## corundum-type Ti2O3 (space group R-3c), (10-11) surface, 4.2 Å film
PBEsol results
ionization potential: 3.69 eV

## SrH2 (space group Fm-3m), (311) surface, 10.6 Å film
PBE+D4 results
ionization potential: 3.76 eV

## ordered Sb2Se0.5Te2.5 (space group P2/m), 2D slab, 2L
r2SCAN results
ionization potential: 4.79 eV

## Sr2ZrTiO6 (space group I4/m), (100) surface, 11.2 Å slab
r2SCAN+D3(BJ) results
ionization potential: 6.40 eV

## Ga4Se3S, sheet
HSE06@PBE results
ionization potential: 6.43 eV

## GeSb2Se2Te2, 2D slab
PBE results
remark: doubtful
ionization potential: 5.15 eV

## SnGeS2Se2, 2D slab
HSE06@PBE results
remark: doubtful
ionization potential: 6.31 eV

## zinc-blende ZnTe, (110) surface, 8.6 Å slab
PBE0@PBE results
ionization potential: 6.07 eV
experiment: ionisation energy = 5.76 eV ((110) face)

## hexagonal GeO2, (0001) surface, 9.6 Å slab
optB86b-vdW results
ionization potential: 8.43 eV

## LiOH, neutral vacancy on the O sublattice (V_{O}) in a sheet, 24 atoms/cell
PBE results
remark: doubtful
ionization potential: 4.93 eV

## 2H-ZnSe, (10-10) surface, 10.5 Å slab
PBEsol results
ionization potential: 5.76 eV
experiment: ZnSe (F-43m): ionisation energy = 6.7 eV (approximate)

## ScBSe3 (space group I-4m2), (100) surface, 3.6 Å film
PBEsol results
ionization potential: 5.13 eV

## ordered In0.5Al0.5N (space group I-42d), (110) surface, 10.0 Å slab
PW91 results
ionization potential: 5.35 eV

## InGaSeTe (space group P3m1), 2D slab, 2L
r2SCAN results
remark: doubtful
ionization potential: 5.46 eV

## orthorhombic GeS (space group Pnma), 2D slab, 2L
HSE06@PBE results
ionization potential: 5.24 eV
experiment: GeS (orthorhombic layered, Pnma): ionisation energy = 5.74 eV (XPS)

## In2AlGaP4 (space group Cm), (010) surface, 4.0 Å slab
PBE results
ionization potential: 5.61 eV

## ordered Hf0.8Zr0.2S2 (space group C2/m), 2D slab, 2L
PBE+D3(BJ) results
ionization potential: 6.34 eV

## hexagonal Na3Bi (space group P63/mmc), (0001) surface, 9.6 Å slab
PBEsol results
ionization potential: 2.85 eV

## GaAl2PAs2 (space group Imm2), (010) surface, 18.0 Å film
PBE results
ionization potential: 5.25 eV

## MgZn3S2Se2 (space group P3m1), (11-20) surface, 6.0 Å slab
r2SCAN results
ionization potential: 6.23 eV

## PbTe (space group P63/mmc), (010) surface, 7.7 Å slab
HSE06 results
ionization potential: 5.12 eV
experiment: PbTe (Fm-3m): ionisation energy = 5 eV (photoemission threshold)

## ordered WS1.5Se0.5 (space group Cm), 2D slab, number of layers: 1
PBE+D3(BJ) results
remark: doubtful
ionization potential: 5.28 eV

## In3PAs2 (space group I-4m2), (100) surface, 4.3 Å slab
PBEsol results
ionization potential: 5.14 eV

## double perovskite Cs2NaInCl6, (110) surface, 14.8 Å slab
PBEsol results
ionization potential: 6.85 eV

## TiSnO4 (space group Cmmm), (010) surface, 10.1 Å film
rev-vdW-DF2 results
ionization potential: 7.35 eV

## MnBi2Se2Te2 (space group R-3m), sheet, 2 layers
PW91 results
ionization potential: 5.13 eV

## MgZnO2 (space group Pmc21), (010) surface, 5.6 Å film
r2SCAN results
ionization potential: 5.40 eV

## ordered Ge0.5Si0.5O2 (space group I41md), (110) surface, 4.3 Å slab
HSE06@PBE results
ionization potential: 10.05 eV

## SrTe, thin film exposing the (001) face, thickness ≈ 13 Å, Ba substituted for the outermost Sr
HSE06@PBE results
ionization potential: 4.49 eV

## InAl2Sb3 (space group P3m1), (11-20) surface, 9.0 Å slab
HSE06@PBE results
ionization potential: 5.08 eV

## A-type Y2O3 (space group P-3m1), (11-20) surface, 11.0 Å slab
PBE results
ionization potential: 4.31 eV

## Ge (space group Ia-3), (110) surface, 7.4 Å film, hydrogen-capped
LDA results
ionization potential: 4.17 eV